## CsCl-type LaHg (Pm-3m)
rSCAN results
DOS near EF (about ±0.2 eV): 1.375 states/eV per atom
mean carrier speed at the Fermi energy: 3.229 10⁵ m/s

## cubic VCl2 (vanadium chloride) (Fm-3m)
r2SCAN results
formation energy per atom: -1.1 eV/atom
lab value: VCl2 (P-3m1): formation enthalpy -108 kcal/mol (298 K)

## rhombohedral BaCO3 (R3m)
r2SCAN results
remark: doubtful
unit-cell parameter c: 8.973 Å

## trigonal ordered Ga0.5Al0.5N (P3m1), (0001) biaxial strain, ε = +1%
rSCAN results
strain energy: 2.971 meV per atom
mean in-plane stress (negative in compression): 4.618 GPa

## tetragonal intermetallic Na2Zn (I4/mcm)
PBEsol results
remark: without LO-TO splitting
maximum zone-center phonon frequency (no LO-TO splitting): 231 cm^-1

## rhombohedral intermetallic Ti3W3Al2 (R32)
r2SCAN results
bulk modulus K: 181 GPa

## zinc-blende ZnS (F-43m), +0.75% uniaxial strain along [111]
MACE-MPA-0 (machine-learned potential) results
atomic volume: 20 Å^3/atom
lab value: unstrained ZnS (F-43m): volume 19.09 Å³/atom (diffraction)

## hexagonal Zr2RuB (zirconium ruthenium boride) (P6_3/mmc)
r2SCAN results
DOS near EF (about ±0.2 eV): 0.812 states/eV per atom
arithmetic mean of the Voigt and Reuss shear moduli: 43.35 GPa
VRH Young's modulus: 118.8 GPa
elastic stiffness c11: 174.7 GPa
elastic stiffness c12: 124.6 GPa
elastic stiffness c13: 136.1 GPa

## L1₁-ordered PtCu
SevenNet-0 (machine-learned potential) results
lowest ω_opt(Γ) (< 0 if imaginary): 104.6 cm^-1

## CsRb2I3 (P-3m1)
PBEsol results
bulk modulus K: 13 GPa

## trigonal In2AlN3 (indium aluminum nitride) (P3m1)
HSE06+D3(BJ) results
calculated band gap: 1.4 eV

## L21 TiNi2Ga
PET-OMAD-S (machine-learned potential) results
bulk modulus K: 169 GPa

## calcite-type ScBO3
vdW-DF-cx results
average electron effective mass: 1.42 m0

## tetragonal SrPd2Ge2 (strontium palladium germanide) (I4/mmm)
SCAN results
DOS near EF (about ±0.2 eV): 0.507 states/eV per atom

## rocksalt BaS, (001) biaxial strain, ε = -1%
PBEsol results
harmonic mean of the directional hole effective masses: 0.522 m0
arithmetic mean of the Voigt and Reuss shear moduli: 27.19 GPa
VRH Young's modulus: 69.08 GPa
strain energy: 2.782 meV per atom
mean in-plane stress (negative in compression): -1.259 GPa

## tetragonal ordered AlP0.5Sb0.5 (P-4m2), uniaxial strain ε = -0.75% along [001]
PET-OMAD-S (machine-learned potential) results
atomic volume: 24 Å^3/atom